First-principles data

formula & space group & case & functional & remark & result & lab value \\
\hline
CrRh2Te4 & C2/m & -1% biaxial strain in the (100) plane & DFT (PBEsol) & - & magnetization M 0.42 μB/atom & - \\
CS2 & Pa-3 & +0.8% biaxial strain in the (001) plane & rev-vdW-DF2 & - & strain energy per atom 0.016 meV per atom; mean biaxial stress (tension positive) 0.085 GPa & - \\
Sb2O3 & P63mc & - & M08-HX & - & computed min. direct gap 4.121 eV & Sb2O3 (orthorhombic, Pccn): optical gap = 3.3 eV \\
Ti2Si & I4/mcm & on the lattice of Ti2Ge & HSE06 hybrid DFT & - & K$_{0}$ 130 GPa & - \\
FeO$_{6}$Sb$_{2}$ & P312 & - & r2SCAN meta-GGA & - & density 6.428 g cm⁻³; average nearest-neighbor distance 2.014 Å & - \\
CsIO$_{2}$ & C2/c & - & AM05 & - & harmonic average of the effective mass of holes over crystal directions 1.702 mₑ & - \\
cubic CaO$_{3}$Si perovskite & - & at 3 gigapascals & HSE06 hybrid DFT & - & computed min. direct gap 7.119 eV; harmonic average of the effective mass of holes over crystal directions 0.851 mₑ & - \\
infinite-layer NiO$_{2}$Sr & - & - & HSE06 hybrid DFT & - & highest spin magnetic moment among all atomic sites 0.002 Bohr magnetons & - \\
AlAsGaSb & P3m1 & with the lattice vectors of GaAlPSb & PET-OMAD-S (machine-learned potential) & - & K$_{0}$ 72 GPa & - \\
O$_{6}$SnSrZr$_{2}$ & R3 & at 4 gigapascals & r2SCAN meta-GGA & - & computed band gap 3.06 eV & - \\
Al$_{4}$Co$_{4}$NbTaTi$_{2}$ & Cm & - & DFT (PBEsol) & - & DOS within ~0.4 eV of E$_{F}$ 0.685 states/eV per atom & - \\
HgPbSe$_{6}$Sn$_{4}$ & P2/m & - & DFT (PBEsol) & - & V/N 26.1 Å³ per atom & - \\
S$_{3}$Se$_{6}$Sn$_{5}$Te & P3m1 & - & N12 & - & DOS within ~0.4 eV of E$_{F}$ 0.181 states/eV per atom & - \\
AuZn2Ga & P4/mmm & - & TASK & - & R at 589 nm 72.16 %; n at 589 nm 2.571; k at 589 nm 4.918; n at 193 nm 0.690; k at 193 nm 1.914 & - \\
As$_{3}$In$_{4}$PRb$_{4}$ & P1 & with the lattice vectors of K$_{4}$In$_{4}$As$_{3}$P & RS-DDH & - & computed min. direct gap 1.581 eV & - \\
Al$_{4}$Ni$_{7}$Pd & Pm & - & MACE-MPA-0 (machine-learned potential) & without LO-TO splitting & top zone-centre optical mode 337 1/cm & - \\
FePd$_{2}$Se$_{2}$ & Ibam & [010] axis strained uniaxially by -0.8% & HSE06 hybrid DFT & - & DOS within ~0.2 eV of E$_{F}$ 0.329 states/eV per atom; spin polarization around the Fermi energy 17.34 %; highest spin magnetic moment among all atomic sites 2.837 Bohr magnetons & - \\
chalcopyrite CuGaS$_{2}$ & I$\bar{4}$2d & [100] axis strained uniaxially by +1.5% & DFT (PBEsol) & - & V/N 18.4 Å³ per atom & unstrained CuGaS2 (I-42d): volume = 18.75 Å³/atom (diffraction) \\
GeNScTi & P$\bar{3}$m1 & - & HSE06 hybrid DFT & - & computed band gap 0.00 eV & - \\
O'3-NaNiO2 & C2/m & - & DFT (PBEsol) & - & magnetization M 0.25 μB/atom & - \\
RuTa$_{15}$ & Pm$\bar{3}$m & - & LAK & - & DOS within ~0.4 eV of E$_{F}$ 1.103 states/eV per atom & - \\
Al$_{2}$O$_{6}$PbZr & Amm2 & - & HSE06 hybrid DFT & - & computed min. direct gap 4.707 eV; median optical transition energy E$_{med}$ 9.435 eV & - \\
C8H7NS2 & P21 & - & r2SCAN+D3(BJ) & - & formation energy per atom -0.02 eV per atom & - \\
MoSi$_{2}$W$_{3}$ & Fmm2 & [100] axis strained uniaxially by -1% & DFT (PBEsol) & - & DOS within ~0.2 eV of E$_{F}$ 0.623 states/eV per atom; strain energy per atom 1.591 meV per atom; uniaxial tensile stress (negative in compression) -3.393 GPa & - \\
LiS$_{8}$ & Cm & at 3 gigapascals & v2-sregTM & - & DOS within ~0.2 eV of E$_{F}$ 0.199 states/eV per atom & - \\
V$_{8}$Zn & I4/mmm & uniaxial [100] strain of +1%, laterally clamped & DFT (PBEsol) & doubtful: the average over energy may be far from the value at the Fermi level itself, and can even change the other way & DOS within ~0.2 eV of E$_{F}$ 1.229 states/eV per atom & - \\
Mg2Hg2SSe3 & R3m & +1.5% uniaxial strain along [1-100] & DFT (PBEsol) & - & strain energy per atom 0.758 meV per atom; uniaxial tensile stress (negative in compression) 0.625 GPa & - \\
alpha-O$_{4}$TeV & P2$_{1}$/c & under biaxial strain of +1.5% in the (100) plane, other dimensions fixed & HSEsol & - & highest spin magnetic moment among all atomic sites 1.031 Bohr magnetons & - \\
CoNi$_{4}$Pt$_{3}$ & C2/m & - & DFT (PBEsol) & - & formation energy per atom -0.03 eV per atom & - \\
MgMnSn & P4/nmm & ferromagnetic (100) sheets with alternating magnetization & v2-sregTM & - & computed band gap 0.00 eV & - \\
Co4Cu3 & I4/mmm & - & EAM (force field) & - & lowest zone-centre optic mode frequency (negative when imaginary) 77.63 1/cm & - \\
Ge$_{3}$Si$_{5}$Sn$_{2}$ & Cm & [001] axis strained uniaxially by -0.75% & HSE06@PBE & - & computed min. direct gap 0.888 eV & - \\